Calculated properties

r²SCAN run on MnCo3Se4 in P-43m (remark: doubtful) finished: largest on-site spin moment = 3.731 μ_B
rev-vdW-DF2 run on alpha-AuO2F6 finished: largest on-site spin moment = 0.431 μ_B
DD-PBE0 run on Ca2ZrMnO6 in Fm-3m, on the lattice of Sr2ZrMnO6 finished: largest on-site spin moment = 2.820 μ_B
AM05 run on rhombohedral BiFeO3 in R3c, +2% biaxial strain in the (10-10) plane finished: largest on-site spin moment = 3.658 μ_B; vs measured: BiFeO3 (R3c): ordered moment = 3.9 μB (for Fe, give or take 0.2, including the spin that spreads onto neighbouring oxygen, at 5 K, by inelastic neutron scattering, on a single crystal)
r²SCAN run on MnHfF6 in R-3 finished: largest on-site spin moment = 4.449 μ_B
r²SCAN run on SrMoF6 in P312, -0.8% biaxial strain in the (11-20) plane finished: largest on-site spin moment = 1.278 μ_B, strain energy Es = 0.174 meV atom⁻¹, mean in-plane stress (negative in compression) = -0.203 GPa
HSE run on infinite-layer CaFeO2 in P4/mmm finished: largest on-site spin moment = 3.550 μ_B
optPBE-vdW run on LiFeCl6 in P-1, on the lattice of LiRuCl6 finished: largest on-site spin moment = 2.157 μ_B
RS-DDH run on CsOsF6 in R-3m finished: largest on-site spin moment = 2.418 μ_B
r2SCANh run on ScSbNi2O6 in R3, -1.5% biaxial strain in the (11-20) plane, other dimensions held (remark: not the ground state) finished: largest on-site spin moment = 1.706 μ_B; vs measured: unstrained ScSbNi2O6 (R3): ordered moment = 1.72 μB (for Ni, 4 K, neutron powder diffraction)
AM05 run on LiCeS2 in R-3m finished: largest on-site spin moment = 0.891 μ_B
HSE run on NaMoTl2F6 in Fm-3m, +1% biaxial strain in the (111) plane finished: largest on-site spin moment = 1.991 μ_B, strain energy Es = 0.650 meV atom⁻¹, mean in-plane stress (negative in compression) = 0.607 GPa
r2SCAN+SOC run on CoPdCu2N in P4/mmm, -3% biaxial strain in the (001) plane finished: largest on-site spin moment = 1.679 μ_B, largest single-atom μ_orb (magnitude) = 0.110 μ_B
MGGAC run on Mg2VO3 in Immm finished: largest on-site spin moment = 2.560 μ_B
r2SCAN+rVV10 run on Ni2Ag3 in R-3m (remark: doubtful) finished: largest on-site spin moment = 0.576 μ_B
r2SCAN+rVV10 run on BaRhAsO6 in P312 finished: largest on-site spin moment = 0.969 μ_B
optB88-vdW run on Ba2LaRuO6 in R-3, +2% uniaxial strain along [11-20], other dimensions held (remark: not the ground state) finished: largest on-site spin moment = 1.963 μ_B; vs measured: unstrained Ba2LaRuO6 (P-1): ordered moment = 1.96 μB (powder, for Ru, neutron diffraction)
HSE run on BaSrRuCdO6 in Cm finished: largest on-site spin moment = 1.168 μ_B, ΔE_mix vs. C2/m Sr2RuCdO6 and C2/m Ba2RuCdO6 = 4.760 meV atom⁻¹
r2SCAN+rVV10 run on orthorhombic CuGeO3 in Pmma, -1% biaxial strain in the (001) plane (remark: not the ground state) finished: largest on-site spin moment = 0.686 μ_B
r²SCAN run on D03 Mn3Si (remark: doubtful: the run may have ended in a false, metastable or unconverged electronic or spin state) finished: largest on-site spin moment = 1.652 μ_B; vs measured: ordered moment = 1.72 μB (for Mn, the larger of two Mn sites' moments, at a low temperature, by neutron diffraction, on a single crystal)
DFT-LDA run on Cd2MnI5Cl in Cm, +3% uniaxial strain along [100], other dimensions held finished: largest on-site spin moment = 4.516 μ_B, strain energy Es = 5.036 meV atom⁻¹, σ_uniaxial (tensile > 0) = 1.734 GPa
HSE run on K2TaRuO6 in Fm-3m finished: largest on-site spin moment = 1.782 μ_B
HSE run on BaMn2P2 in P-3m1 (remark: doubtful: it relaxed to a cell whose proportions differ from the given one's by over 8%) finished: largest on-site spin moment = 4.545 μ_B; vs measured: BaMn2P2 (ThCr2Si2-type tetragonal, I4/mmm): ordered moment = 4.2 μB (powder, for Mn, neutron diffraction)
DFT-LDA run on MgV2Cl6 in C2/m (remark: not the ground state) finished: largest on-site spin moment = 2.598 μ_B